DFT results

formula & symmetry & case & functional & remark & result & experiment \\
\hline
BiAgPI & R3m & (11$\bar{2}$0) slab, film thickness 8.1 Å & GGA-PBEsol & - & surface energy 0.24 J/m² & - \\
hexagonal WSi$_2$ & - & (11$\bar{2}$0) slab, film thickness 5.3 Å & HSEsol & - & work function 4.75 eV & WSi2 (I4/mmm): work function = 4.62 eV \\
PtNiSi & F-43m & (110) surface, 5.9 Å film & SevenNet-l3i5 (machine-learned potential) & - & surface energy 1.34 J/m² & - \\
tetragonal FeTe & - & isolated sheet, 4 layers thick & PBE+D3(BJ) & - & mean distance to the nearest neighbour 2.557 Å; height between the outermost atoms 22.55 Å; mean spacing of the layers 6.291 Å & - \\
Sr2OI2 & Ibam & - & PBE+D3 & doubtful: it includes the strain energy of another functional's geometry & energy of formation -2.35 eV per atom & - \\
Sn$_4$S$_4$Se$_3$Te & P3m1 & v$_{Se}^{0}$ defect (site 2 of 3), pure-element reservoirs, 36-atom supercell & PBE+D3(BJ) & - & defect formation energy 1.31 eV & - \\
LuAl3O6 & R3 & Hg substituting for Al (site 1 of 3), 1 in 12 & GGA-PBEsol & - & lattice constant a 5.046 Å; lattice constant c 13.21 Å; mean distance from the doped site to its 6 nearest neighbours 2.270 Å; change in volume per atom 2.363 % & - \\
ordered Sn$_{0.5}$Si$_{0.5}$ & Pmma & - & PBE+D3(BJ) & - & density of states within about 0.2 eV of the Fermi level 0.134 states/eV per atom & - \\
HfTi2Nb3N6 & C2/m & - & GGA-PBEsol & - & volume 10.3 Å³ per atom & - \\
Si$_2$CGe & P3m1 & (11$\bar{2}$0) slab, film thickness 8.5 Å & GGA-PBEsol & - & work function 4.38 eV & - \\
AlGaInAs$_3$ & - & (100)-cut slab, ~8 Å slab cut parallel to {100} of the tetragonal parent structure, with P occupying the outermost As sites & HSE06@PBE & - & electron affinity 3.86 eV & - \\
VNbO$_5$ & Pmn2$_1$ & (100) slab, film thickness 5.6 Å & GGA-PBE & - & theoretical band gap 2.17 eV & - \\
B$_3$BiAsSb & P3m1 & - & GGA-PBEsol & - & lattice constant a 3.645 Å; lattice constant c 8.933 Å; density 7.079 g/cm³; mean distance to the nearest neighbour 2.172 Å; shortest distance between two atoms 2.044 Å & - \\
Ta$_2$TiMgO$_8$ & P2 & Ru$_{Ta}$ defect (6-fold site), substituted fraction x = 1/4 & HSE & doubtful & theoretical widest gap near the Fermi level 2.430 eV & - \\
VNbO4 & Pmma & - & HSE03 & - & net moment 0.33 μB per atom & - \\
rhombohedral FeBiO$_3$ & - & Mn$_{Fe}$ defect, substituted fraction x = 1/6 & GGA-PBE & - & net spin moment of the cell 1 μB; largest spin moment on one atom 3.706 μB & - \\
Co2PBr & P-6m2 & - & MACE-MPA-0 (machine-learned potential) & - & energy of formation -0.20 eV per atom & - \\
FeCo & P$\bar{6}$m2 & (11$\bar{2}$0) slab, film thickness 7.5 Å & GGA-PBE & - & mean distance to the nearest neighbour 2.412 Å; distance between the film's outermost nuclei 6.472 Å; shortest distance between two atoms 2.375 Å & - \\
GaAs & - & (110) slab, film thickness 6.0 Å & r²SCAN & - & ionization potential 5.25 eV & ionisation energy = 5.5 eV (zinc blende, single crystal, (110) face, cleaved in UHV) \\
Hg2Zn3S2Te3 & Cm & - & SevenNet-l3i5+D3(BJ) (machine-learned potential) & - & volume 27.3 Å³ per atom & - \\
Y$_2$Sc$_3$N$_5$ & I4/mmm & (110) slab, film thickness 7.1 Å & r2SCAN+D3(BJ)-ATM & - & ionization potential 3.35 eV & - \\
Al$_3$AsSb$_2$ & P3m1 & (11$\bar{2}$0) slab, film thickness 8.5 Å & GGA-PBE & doubtful: it includes the strain energy of another functional's geometry & surface energy 0.56 J/m² & - \\
Bh CoPt & P-6m2 & - & r²SCAN & - & density of states within about 0.2 eV of the Fermi level 0.871 states/eV per atom; mean Fermi velocity 4.167 10⁵ m/s; spin polarisation near the Fermi level -64.43 %; largest spin moment on one atom 2.146 μB & CoPt (P4/mmm): ordered moment = 1.7 μB (for Co, on a powder) \\
NaLaAg2Zn2 & Cm & - & PET-OMAD-S (machine-learned potential) & - & bulk modulus 53 GPa & - \\